DFT-HSE06 run on AuO2Rb (Cmcm, #63) finished: high-frequency dielectric constant = 3.23, real part of the refractive index = 1.80, birefringence magnitude = 0.668, sub-bandgap reflectance = 0.081, electronic polarizability = 8.82 Å³ per formula unit
r2SCAN+rVV10 run on AgBr2Cs (P4/nmm, #129) finished: vibrational free energy F_vib at T = 50 K = 11 meV/atom, vibrational free energy F_vib at T = 100 K = -1 meV/atom, vibrational free energy F_vib at T = 200 K = -40 meV/atom, vibrational free energy F_vib at T = 298 K = -92 meV/atom, vibrational free energy F_vib at T = 600 K = -294 meV/atom, vibrational free energy F_vib at T = 1000 K = -622 meV/atom
DFT-r2SCAN run on Ba4In6O13 (Iba2) finished: k²_max (thickness-shear mode) = 2.5 %, maximum e_31,f of a clamped film = 0.57 C/m2, energy-harvesting figure of merit FOM_max = 2.4 GPa
DFT-r2SCAN run on post-aragonite BaCO3 finished: average volume per atom = 13.3 Å³ per atom; vs lab value: BaCO3 (Pnma): volume = 15.23 Å³/atom (diffraction)